Computed values

formula	space group	system	method	remark	result	expt.
EuPt3	No. 225	-	PET-OMat-S (machine-learned potential)	-	volume per atom 18.8 A^3/atom	-
Ge5Si	Imm2	+1.5% biaxial strain in the (001) plane, other dimensions held	PET-OMAD-S (machine-learned potential)	without LO-TO splitting	highest phonon wavenumber at q = 0 (without LO–TO splitting) 365 1/cm	-
Ta2Zr3CN4	I4/mmm	-	DFT (PBEsol)	-	volume per atom 11.4 A^3/atom	-
Ba3PbO	No. 221	fixed Sr3PbO cell	vdW-DF-cx	-	bulk modulus B0 82 GPa	-
B2 NiMn	No. 221	-	MACE-MPA-0 (machine-learned potential)	-	volume per atom 12.6 A^3/atom	volume = 13.23 Å³/atom (diffraction)
YH2Cl	P6/mmm	-	DFT (PBE)	-	lowest q = 0 optical phonon frequency ν_opt (minus sign if imaginary) 24.35 1/cm	-
ordered Sn0.125Si0.375Ge0.5	No. 8	-	GFN1-xTB (tight binding)	-	electronic density of states near the Fermi level (within about 0.2 eV) 0.069 states/eV per atom	-
W2S3Se	P3m1	-	DFT-LDA	-	volume per atom 17.5 A^3/atom	-